Simulation summary

r2SCAN+rVV10 gives Sr$_{2}$HfS$_{4}$ in No. 55 a formation enthalpy of -2.20 eV/atom.
r²SCAN predicts that ZnBeSiO$_{4}$ in No. 148 has a formation enthalpy of -2.55 eV/atom.
r²SCAN gives Zr3B3N in P-3m1 a formation enthalpy of -1.20 eV/atom.
r2SCAN+rVV10 gives Ag$_{2}$AuGe$_{5}$P$_{6}$ in No. 121 a formation enthalpy of -0.06 eV/atom.
r²SCAN predicts that YSc$_{2}$Zr$_{2}$N$_{5}$ in No. 160 has a formation enthalpy of -2.04 eV/atom.
r2SCAN+rVV10 predicts that L21 Fe$_{2}$TiGe has a formation enthalpy of -0.32 eV/atom.
r²SCAN predicts that BeAu2SiS4 in I222 has a formation enthalpy of -0.58 eV/atom.
Experimentally, ThO2 (Fm-3m) has a formation enthalpy of -1227 kJ/mol, or -4.238 eV/atom (298.15 K, quoted from Huber et al.). r2SCAN+U predicts that fluorite thorium(IV) oxide has a formation enthalpy of -4.29 eV/atom.
r2SCAN+rVV10 gives Ti$_{4}$Ge$_{2}$N$_{7}$ in No. 166 a formation enthalpy of -1.31 eV/atom.
r2SCAN+rVV10 gives Ir$_{3}$Ge$_{2}$Te in No. 11 a formation enthalpy of -0.20 eV/atom.
r²SCAN gives Ti$_{3}$WC$_{4}$ in No. 139 a formation enthalpy of -0.79 eV/atom.
r2SCAN+rVV10 gives AuAsTe in C2/c a formation enthalpy of -0.05 eV/atom.
r2SCAN+U gives MnSnGeO$_{5}$ in No. 62 a formation enthalpy of -1.93 eV/atom.
r²SCAN predicts that Sr$_{3}$TiSb in No. 129 has a formation enthalpy of -0.44 eV/atom.
r2SCAN+rVV10 predicts that Ba$_{3}$GeO in No. 221 has a formation enthalpy of -1.53 eV/atom.
r²SCAN predicts that MgIn6Te7 in R-3 has a formation enthalpy of -0.47 eV/atom.
r²SCAN predicts that Mn3Ni2Zn in P4/mmm has a formation enthalpy of -0.23 eV/atom.
HSE gives ZnBeTe$_{2}$ in No. 115 a formation enthalpy of -0.53 eV/atom.
HSE predicts that cristobalite-type BAsO4 in I-4 has a formation enthalpy of -1.76 eV/atom.
r²SCAN gives KYZr$_{2}$Te$_{6}$ in No. 162 a formation enthalpy of -1.28 eV/atom.
rev-vdW-DF2 gives Y$_{3}$C$_{6}$Te$_{4}$ in No. 164 a formation enthalpy of -0.73 eV/atom.
r²SCAN gives NbIr$_{2}$B$_{2}$ in No. 9 a formation enthalpy of -0.54 eV/atom.
r²SCAN predicts that Ca3Sc4O8 in Cmcm has a formation enthalpy of -3.37 eV/atom.
GGA-PBEsol gives MgRu$_{2}$B$_{2}$ in No. 127 a formation enthalpy of -0.26 eV/atom.